PET-OMat-S (machine-learned potential) gives a substitutional Ni impurity at the Cu site (Ni(Cu)) in krutaite (CuSe2) (substituted fraction x = 1/8) a substitution energy of -0.5 eV. MACE-MPA-0 (machine-learned potential) gives cristobalite-type GeO2 (P41212, No. 92) a volume of 16 Å^3/atom. Experimentally, GeO2 (P42/mnm) has a volume of 9.20 Å³/atom (diffraction). r2SCAN+D3(BJ) gives a substitutional P impurity at the S site (P(S)) (next to 3 Mo) in TiMoS2Te2 (P3m1, No. 156) (substituted fraction x = 1/8) a substitution energy of 1.4 eV. PET-OMat-S (machine-learned potential) predicts that the (1 1 0) facet of ScVSi4 (F222, No. 22) (t_film = 4.1 Å) has a surface energy σ of 1.1 J m⁻². PET-OMat-S (machine-learned potential) predicts that a neutral vacancy on the Sr sublattice (V(Sr)) in SrCaCu2O4 (I4/mmm, No. 139) (32-atom simulation cell, with respect to the elemental phases) has a ΔEf of 6.9 eV. DFT (PBEsol) gives the (1 0 0) facet of HfTiMo2Si4 (C2/m, No. 12) (t_film = 18.8 Å) (remark: doubtful) a N(E) within ~0.2 eV of EF of 0.370 states/eV per atom. PBE+D3(BJ) gives TiSnS2Se2 (P2/m, No. 10) a volume of 22 Å^3/atom. rev-vdW-DF2 gives a substitutional Br impurity at the Te site (Br(Te)) (next to 3 Zr) in ZrTaTe4 (P-3m1, No. 164) (Br doping level: 6.25%) a N(E) within ~0.4 eV of EF of 0.516 states/eV per atom. PBEsol+D3 gives Mg3ZnO4 (Cmmm, No. 65) (remark: doubtful) a harmonic average of the effective mass of holes over crystal directions of 1.251 mₑ. HSE06@PBE predicts that a two-dimensional crystal of WSSe (P3m1, No. 156) (2 ML) (remark: doubtful) has a VBM depth below vacuum of 5.9 eV. DFT (PBE) gives a (001) film of MoNi (about 11 Å thick ({001} on the underlying tetragonal axes), with W for the outermost Mo) a N(E) within ~0.2 eV of EF of 1.417 states/eV per atom, a spin polarization ratio near the Fermi energy of 3.73 % and a highest spin moment of any atom of 0.307 μ_B. DFT (PBEsol) predicts that Ga2AlSb3 (I-4m2, No. 119) (with -1% equibiaxial strain applied parallel to (001)) has a cell length a of 4.300 Å and a cell parameter along the c axis of 18.53 Å.